With GFN1-xTB (tight binding), we obtain for CoSi<sub>2</sub> (I4/mmm) a bulk modulus of 149 GPa. Experiment gives CoSi2 (Fm-3m) a bulk modulus of 158 GPa (298 K, 660 Å film on Si(100), from fitted C11 and C12, Brillouin scattering). With GFN1-xTB (tight binding), we obtain for MoSi4C5 (P3m1) a bulk modulus of 171 GPa. Calculations on open-framework Si (Si24) (Cmcm) with SCC-DFTB (tight binding) yield a bulk modulus of 85 GPa. In the lab, it shows a bulk modulus of 91 GPa (powder, synchrotron X-ray diffraction in a diamond anvil cell). With PET-MAD-S 1.6+D3(BJ) (machine-learned potential), we obtain for Li<sub>2</sub>InBiS<sub>4</sub> (C2/m) a bulk modulus of 50 GPa.